Mg1 S1 (F-43m, No. 216) by GGA-PBE -> cell volume per atom 23.1 Å³/atom [experimental value: Mg1 S1 (Fm-3m): volume = 17.61 Å³/atom (diffraction)]
Co1 I2 (P4/mmm, No. 123) by DFT-LDA (remark: not the ground state) -> cell volume per atom 33.6 Å³/atom
CuPt-ordered GaP0.5As0.5, +2% (0001) biaxial strain by GGA-PBEsol -> cell volume per atom 22.0 Å³/atom
As3 Ga2 In4 P3 (Cm, No. 8), -2% axial strain in the [001] direction by PET-OMat-S (machine-learned potential) -> cell volume per atom 25.8 Å³/atom
Fe2 Pt1 Ru1 (P4/mmm, No. 123) by PET-OMat-S (machine-learned potential) -> cell volume per atom 13.2 Å³/atom
chalcopyrite CdGeAs2 by r²SCAN -> cell volume per atom 25.3 Å³/atom
InCu3O2 (R-3m), at 10 GPa by GGA-PBEsol -> cell volume per atom 13.6 Å³/atom
CsCl (P63/mmc) by MS2 -> cell volume per atom 52.6 Å³/atom [experimental value: CsCl (Pm-3m): volume = 35.04 Å³/atom (diffraction)]
Bi1 O3 Ru1 (R3c, No. 161) by SevenNet-l3i5 (machine-learned potential) -> cell volume per atom 12.8 Å³/atom
O8 Si3 Ti1 (C2, No. 5) by DFT-LDA -> cell volume per atom 15.4 Å³/atom
tetragonal FeTe (P4/nmm) by r2SCAN+rVV10 (remark: doubtful: the cells may be in different spin or electronic states, so their differences needn't come from the stated change) -> cell volume per atom 22.3 Å³/atom [experimental value: FeTe (P63/mmc): volume = 17.67 Å³/atom (diffraction)]
Cd1 Cu3 S4 (P3m1, No. 156) by GGA-PBE -> cell volume per atom 19.6 Å³/atom